Calculated properties

Q: What does HSE12s give for tetragonal SnTi2Zr2Sb (#107) (at the lattice parameters of Zr2Ti2BiSb)?
A: The computed band gap is 0.00 eV.

Q: What does optB86b-vdW give for tetragonal Hg3SeTe2 (#115)?
A: The computed band gap is 0.00 eV.

Task: estimate the GLLB-SC result for trigonal Cd3Mg3Se2Te4 (#156).
Answer: computed band gap 1.99 eV

Task: estimate the r2SCAN result for orthorhombic PdAu3 (#25).
Answer: computed band gap 0.00 eV

Q: What does HSE06 give for GeSi5 (I-4m2) (-3% uniaxial strain along [110])?
A: The computed band gap is 0.69 eV.

Q: What does PBEsol give for cubic RhAu7 (#225) (at the lattice parameters of Ir7Rh)?
A: The computed band gap is 0.00 eV.

Q: What does HSE06 give for Mg3Cd (Fm-3m) (on the lattice of Mg3Nd)?
A: The computed band gap is 0.00 eV.

Q: What does PBEsol give for rhombohedral cesium lead bromide (#167) ((0001) plane strained biaxially by +1.5%)?
A: The computed band gap is 1.74 eV.

Task: estimate the LDA result for NbOBr2 (C2).
Answer: computed band gap 0.58 eV

Q: What does HSE06 give for trigonal MgCdSSe (#156)?
A: The computed band gap is 2.76 eV.

As measured, unstrained CuInS2 (chalcopyrite, I-42d) has a band gap of 1.53 eV (single crystal, 300 K, spectroscopic ellipsometry).
Q: What does HSE06 give for CuAu-ordered CuInS2 (P-4m2) (-0.5% biaxial strain in the (001) plane)?
A: The computed band gap is 1.21 eV.

Task: estimate the HSE06+D3(BJ) result for trigonal Ga4TeS3 (#156) ((0001) plane strained biaxially by -2.25%).
Answer: computed band gap 0.49 eV

Q: What does LDA give for rhombohedral Zr3HfCl8 (#160)?
A: The computed band gap is 0.77 eV.

Q: What does r2SCAN+rVV10 give for tetragonal CrNb2 (#140)?
A: The computed band gap is 0.00 eV.

Q: What does HSE06 give for orthorhombic lead bromide (#62) (at the lattice parameters of PbCl2)?
A: The computed band gap is 3.83 eV.

Q: What does r2SCAN0 give for BaMg2As2 (I4/mmm)?
A: The computed band gap is 2.00 eV.

Q: What does HSE12s give for trigonal Al3Pt2 (#164)?
A: The computed band gap is 0.00 eV.

Q: What does TPSS give for Zr3In (P63/mmc)?
A: The computed band gap is 0.00 eV.

As measured, AlSb (cubic, F-43m) has a band gap of 1.62 eV (298 K).
Q: What does HSE03 give for cubic aluminum antimonide (#205)?
A: The computed band gap is 0.36 eV.

Task: estimate the HSE06 result for tetragonal Na2Cs2SeIBr (#107).
Answer: computed band gap 3.21 eV

Q: What does HSE06 give for monoclinic Ru2Nb2CN (#6)?
A: The computed band gap is 0.00 eV.

Task: estimate the LDA result for trigonal ZnCdTe2 (#156) (at the lattice parameters of PbZnTe2).
Answer: computed band gap 0.00 eV

Q: What does HSE06 give for K2PtCl4 (P4/mmm)?
A: The computed band gap is 3.30 eV.

Task: estimate the LDA result for monoclinic NbLaBa2O6 (#12).
Answer: computed band gap 3.09 eV